Calculated properties

[SOGGA] Zn₃CdIr₄Rh₄Al₄ (#215): volume = 14 Å³ per atom
[rMGGAC] Fe₃PtPdNi₇ (#47): density of states within about 0.4 eV of the Fermi level = 0.658 states/eV per atom, spin polarisation near the Fermi level = -54.11 %, largest spin moment on one atom = 3.328 μB
[DFT-PBEsol] Ru₅Sn₂Si (#139) (remark: doubtful): volume = 15 Å³ per atom
[DFT-PBEsol] Mg₂Cd₂SSe₃ (#156): volume = 26 Å³ per atom
[DD-RSH-CAM] BaHfN₂ (#129): calculated band gap = 2.5 eV [measured: band gap = 2.17 eV (polycrystal, optical absorption edge)]
[DFT-HSE06] VPd₇ (#225): formation energy = -0.2 eV per atom
[LDA (VWN)] Nb7Mo (P4/mmm): calculated band gap = 0.0 eV
[PET-OMat-S (machine-learned potential)] PbLaFeSnO₆ (#7) (remark: not the ground state): shear modulus (Hill average) = 62.96 GPa, Young's modulus (Hill average) = 165.4 GPa, Poisson's ratio (Hill average) = 0.313, longitudinal speed of sound in a polycrystal = 5.491 km/s, transverse speed of sound in a polycrystal = 2.863 km/s, elastic Debye temperature = 402.2 K